DFT results

GW (G0W0 from PBE) run on ZnTe (space group F-43m), -1.5% biaxial strain in the (001) plane finished: computed electronic band gap = 2.3 eV; vs expt.: unstrained ZnTe (F-43m): band gap 2.3 eV (300 K)
HSEsol run on Ru4GeSi3 (space group R3) finished: computed minimum direct band gap = 0.832 eV
mBJ run on zinc-blende AlP (space group F-43m) finished: computed electronic band gap = 2.4 eV; vs expt.: band gap 2.45 eV (300 K, indirect absorption edge)
PBEsol run on CrB-type CaSi (space group Cmcm), at 4 GPa finished: electronic density of states near the Fermi level (within about 0.2 eV) = 0.457 states/eV per atom, Drude plasma energy ħω_p averaged over directions = 3.095 eV, directionally averaged resistivity–mean free path product = 22.79 10⁻¹⁶ Ω m²
PBE run on Rh3Cu (space group Pm-3m) finished: v_t (polycrystal) = 2.860 km s⁻¹, elastic Debye temperature θ_D = 397.4 K
r2SCAN run on NbSiC2 (space group R3m) finished: (ρλ)_ab = 15.34 10⁻¹⁶ Ω m², ρλ product along [001] = 13.21 10⁻¹⁶ Ω m²
PBE run on hcp Lu finished: mean atomic volume = 29 Å³ per atom; vs expt.: volume 29.50 Å³/atom (diffraction)
WC run on vacancy-ordered double perovskite Cs2TeI6, at a pressure of 2 GPa finished: computed electronic band gap = 1.0 eV; vs expt.: Cs2TeI6 (Fm-3m) at ambient pressure: band gap 1.5 eV (indirect)